NaMg2V3O10 (P-1): theory against experiment

Volume. Calculations give 12.53 Å³/atom with r2SCAN meta-GGA. In the lab it is 12.58 Å³/atom (293 K, diffraction).